First-principles data

WTe3O12 [P-1], temperature: 300 by HSE → HSE06 lattice thermal conductivity κ_lat in the c direction at 300 K from the phonon Boltzmann equation 28.01 W/m-K
wurtz-stannite CdAg2GeS4, temperature: 300 by HSE → HSE06 lattice thermal conductivity κ_lat in the c direction at 300 K from the phonon Boltzmann equation 1.22 W/m-K
ScGaO3 [P63cm], temperature: 300 by HSE → HSE06 lattice thermal conductivity κ_lat in the c direction at 300 K from the phonon Boltzmann equation 12.09 W/m-K
brizziite (sodium antimonate), temperature: 300 by HSE → HSE06 lattice thermal conductivity κ_lat in the c direction at 300 K from the phonon Boltzmann equation 3.03 W/m-K
HgZnGe2As4 [I-4], temperature: 300 by HSE06+D3 → HSE06 lattice thermal conductivity κ_lat in the c direction at 300 K from the phonon Boltzmann equation 5.35 W/m-K
In6WO12 [R-3], temperature: 300 by HSE → HSE06 lattice thermal conductivity κ_lat in the c direction at 300 K from the phonon Boltzmann equation 3.46 W/m-K
Hf2Ba3O7 [I4/mmm, no. 139], temperature: 300 by HSE → HSE06 lattice thermal conductivity κ_lat in the c direction at 300 K from the phonon Boltzmann equation 2.22 W/m-K
Cu2ZnGeTeS3 [P1], temperature: 300 by HSE → HSE06 lattice thermal conductivity κ_lat in the c direction at 300 K from the phonon Boltzmann equation 5.13 W/m-K
ZnBa3O4 [R-3c, no. 167], temperature: 300 by HSE → HSE06 lattice thermal conductivity κ_lat in the c direction at 300 K from the phonon Boltzmann equation 1.61 W/m-K
wurtzite CdTe [P63mc], temperature: 300 by HSE → HSE06 lattice thermal conductivity κ_lat in the c direction at 300 K from the phonon Boltzmann equation 6.20 W/m-K [measured: CdTe (F-43m): thermal conductivity 6.3 W/(m K)]
MgZrO3 [R3c], temperature: 300 by HSE → HSE06 lattice thermal conductivity κ_lat in the c direction at 300 K from the phonon Boltzmann equation 11.13 W/m-K
spinel MgRh2O4 [Fd-3m], temperature: 300 by HSE → HSE06 lattice thermal conductivity κ_lat in the c direction at 300 K from the phonon Boltzmann equation 70.57 W/m-K
Mg3BaGeN4 [P-1, no. 2], temperature: 300 by HSE → HSE06 lattice thermal conductivity κ_lat in the c direction at 300 K from the phonon Boltzmann equation 4.89 W/m-K, Δκ_L/κ_L from natural to isotopically pure composition (HSE06, 300 K) 1.4 %
MgCN2 [R-3m], temperature: 300 by HSE → HSE06 lattice thermal conductivity κ_lat in the c direction at 300 K from the phonon Boltzmann equation 25.84 W/m-K
AlYSe3 [Pm, no. 6], temperature: 300 by HSE → HSE06 lattice thermal conductivity κ_lat in the c direction at 300 K from the phonon Boltzmann equation 1.01 W/m-K
Cd2MgTe3 [Imm2, no. 44], temperature: 300 by HSE → HSE06 lattice thermal conductivity κ_lat in the c direction at 300 K from the phonon Boltzmann equation 5.38 W/m-K
Ag2InGaO4 [P2/m], temperature: 300 by HSE → HSE06 lattice thermal conductivity κ_lat in the c direction at 300 K from the phonon Boltzmann equation 20.90 W/m-K
La3BiO7 [Cmcm], temperature: 300 by HSE → HSE06 lattice thermal conductivity κ_lat in the c direction at 300 K from the phonon Boltzmann equation 3.16 W/m-K
magnesium hafnate [R-3, no. 148], temperature: 300 by HSE → HSE06 lattice thermal conductivity κ_lat in the c direction at 300 K from the phonon Boltzmann equation 8.77 W/m-K
calcite-type scandium borate, temperature: 300 by HSE → HSE06 lattice thermal conductivity κ_lat in the c direction at 300 K from the phonon Boltzmann equation 17.74 W/m-K [measured: thermal conductivity 23 W/(m K) (along c, 300 K, absolute steady-state longitudinal heat flow)]
Ag2GaAlS4 [I-4], temperature: 300 by HSE → HSE06 lattice thermal conductivity κ_lat in the c direction at 300 K from the phonon Boltzmann equation 1.13 W/m-K
ferroelectric lithium tantalate [R3c, no. 161], temperature: 300 by HSE → HSE06 lattice thermal conductivity κ_lat in the c direction at 300 K from the phonon Boltzmann equation 7.26 W/m-K [measured: thermal conductivity 4.2 W/(m K) (single crystal)]
lanthanum stannate [Fd-3m, no. 227], temperature: 300, grain: 20 by HSE → HSE06 lattice thermal conductivity κ_lat in the c direction at 300 K from the phonon Boltzmann equation 6.55 W/m-K
Ba3CoC3N3 [P6_3/m, no. 176], temperature: 300 by HSE → HSE06 lattice thermal conductivity κ_lat in the c direction at 300 K from the phonon Boltzmann equation 3.41 W/m-K
Ca2HfO4 [Pbca], temperature: 300 by HSE → HSE06 lattice thermal conductivity κ_lat in the c direction at 300 K from the phonon Boltzmann equation 4.89 W/m-K
scheelite-type zirconium germanate, temperature: 300 by HSE → HSE06 lattice thermal conductivity κ_lat in the c direction at 300 K from the phonon Boltzmann equation 9.23 W/m-K
AlCdSbS [Pmn2_1, no. 31], temperature: 300, grain: 20 by HSE → HSE06 lattice thermal conductivity κ_lat in the c direction at 300 K from the phonon Boltzmann equation 8.24 W/m-K
magnesium aluminum oxide spinel, temperature: 300 by HSE → HSE06 lattice thermal conductivity κ_lat in the c direction at 300 K from the phonon Boltzmann equation 36.10 W/m-K [measured: thermal conductivity 14.6 W/(m K) (spinel, 300 K)]
cadmium indium sulfide [Fd-3m, no. 227], temperature: 300 by HSE → HSE06 lattice thermal conductivity κ_lat in the c direction at 300 K from the phonon Boltzmann equation 5.80 W/m-K
ordered CuGaTe1.5Se0.5 [C2, no. 5], temperature: 300 by HSE → HSE06 lattice thermal conductivity κ_lat in the c direction at 300 K from the phonon Boltzmann equation 7.35 W/m-K
ScZn2SbO6 [R3, no. 146], temperature: 300 by HSE → HSE06 lattice thermal conductivity κ_lat in the c direction at 300 K from the phonon Boltzmann equation 4.56 W/m-K
Na8SnO6 [P63cm], temperature: 300 by HSE → HSE06 lattice thermal conductivity κ_lat in the c direction at 300 K from the phonon Boltzmann equation 2.78 W/m-K